DFT results

With PET-OMAD-S (machine-learned potential), we obtain for Si in Pm-3m a volume of 16 Å³ per atom. When Si (Fd-3m) is measured, the volume is 20.02 Å³/atom (300 K, diffraction).
Calculations on Al3BP3Sb in P3m1, trigonal with GGA-PBE (remark: doubtful: it includes the strain energy of another functional's geometry) yield a formation energy of -0.1 eV per atom.
Calculations on V3O7F in Cmmm, orthorhombic with PBE+U yield a net magnetic moment of 0.0 μB per atom.
Calculations on MgSnN2 in P-6m2 with GGA-PBE yield a volume of 13 Å³ per atom.
With GGA-PBE, we obtain for zinc-blende BP (-3% (111) biaxial strain) a volume of 11 Å³ per atom. In the lab, unstrained BP (F-43m) shows a volume of 11.68 Å³/atom (diffraction).
With GGA-PBEsol, we obtain for Cd2Mg6S5Se3 in P3m1 a lattice constant a of 4.108 Å, a lattice constant c of 26.66 Å, a density of 3.271 g/cm³, a mean distance to the nearest neighbour of 2.483 Å, a shortest distance from S to its first shell of neighbours of 2.440 Å and a longest distance from S to its first shell of neighbours of 2.522 Å.
Calculations on AgTa2 in Cmmm, orthorhombic with r²SCAN yield a calculated band gap of 0.0 eV.
With HSE06@PBE, we obtain for PdSr2O3 in Immm, orthorhombic (+1.5% (100) biaxial strain) a calculated band gap of 1.8 eV.
Calculations on Sc2GaN3 in Immm, orthorhombic with GGA-PBE yield a volume of 11 Å³ per atom.
With PBE+U, we obtain for BiVLaO6 in P-31c, trigonal a formation energy of -2.5 eV per atom.
With r²SCAN, we obtain for NaK3Te2O6 in P-3, trigonal a mean electron effective mass of 1.18 electron masses.
Calculations on Ni2CdO4 in I41/amd, tetragonal with PET-OMat-S (machine-learned potential) (remark: doubtful: it relaxed to a cell whose proportions differ from the given one's by over 8%) yield a volume of 11 Å³ per atom.